Calculations on FeAu7 (I4/mmm, #139) (-1% strain applied along the [110] axis) with PET-OMat-S (machine-learned potential) yield a volume of 17.4 Å³ per atom. Calculations on Zn2SSe (Cm, #8) with GGA-PBEsol yield a volume of 20.8 Å³ per atom. With PET-OMAD-S (machine-learned potential), we obtain for InGaSb2N4 (R3m, #160) a volume of 15.3 Å³ per atom. Calculations on Mg2Pb (Fm-3m) with MS2 yield a volume of 26.6 Å³ per atom. Experiment gives Mg2Pb (Fm-3m) a volume of 26.62 Å³/atom (diffraction). Calculations on VMo2CrN4 (P-6m2) with LDA yield a volume of 8.8 Å³ per atom. Calculations on SiO2 (C2, #5) (biaxial ε∥ = +1%, (001) plane) with Tersoff (force field) yield a volume of 18.8 Å³ per atom. Experiment gives unstrained SiO2 (P3121) a volume of 12.58 Å³/atom (diffraction). With GGA-PBE, we obtain for calcite-type AlBO3 a volume of 8.2 Å³ per atom. Experiment gives it a volume of 7.91 Å³/atom (diffraction). With GGA-PBE, we obtain for In4As3P (P-43m, #215) a volume of 28.8 Å³ per atom. With LDA, we obtain for ZrTi3O8 (C2/m) (at 6 GPa) a volume of 10.4 Å³ per atom. With RPBE, we obtain for GeSn5 (P3m1, #156) a volume of 36.2 Å³ per atom. Calculations on VGe3 (Pm-3n, #223) with GGA-PBEsol yield a volume of 15.8 Å³ per atom. With GGA-PBE, we obtain for La2Co2GaB2 (C2/c) a volume of 16.0 Å³ per atom. With GGA-PBE, we obtain for TaAs (P63mc, #186) a volume of 18.8 Å³ per atom. Calculations on Rb2CuInF6 (Fm-3m, #225) with GGA-PBEsol yield a volume of 15.6 Å³ per atom. With PET-OMAD-S (machine-learned potential), we obtain for Sn5Si9 (R3m, #160) (-1.2% strain applied along the [11-20] axis) a volume of 24.7 Å³ per atom. Calculations on rock-salt HfC (Fm-3m) with GGA-PBE yield a volume of 12.6 Å³ per atom. Calculations on PbFe2TiO6 (R3, #146) with GGA-PBEsol yield a volume of 11.2 Å³ per atom. Calculations on fcc Cu with optB86b-vdW yield a volume of 11.6 Å³ per atom. Experimentally, Cu (Fm-3m) has a volume of 11.49 Å³/atom (180 K, diffraction). Calculations on tetragonal AgInSe2 with MACE-MPA-0+D3(BJ) (machine-learned potential) yield a volume of 27.8 Å³ per atom. In the lab, AgInSe2 (I-42d) shows a volume of 27.27 Å³/atom (diffraction). With PBE+D3, we obtain for HgZn3S4 (Pm, #6) a volume of 21.3 Å³ per atom. Calculations on AsCuS2 (P3m1, #156) with PET-OMAD-S (machine-learned potential) yield a volume of 17.7 Å³ per atom. Calculations on BaCaHfTiO6 (I-4, #82) (biaxial ε∥ = -1.5%, (001) plane) with LDA yield a volume of 12.1 Å³ per atom. With MACE-MPA-0+D3(BJ) (machine-learned potential), we obtain for MgZn3O4 (P3m1) (at 3 GPa) a volume of 11.8 Å³ per atom. Calculations on LiScO2 (P41212, #92) with rigid-ion Morse (force field) yield a volume of 13.5 Å³ per atom.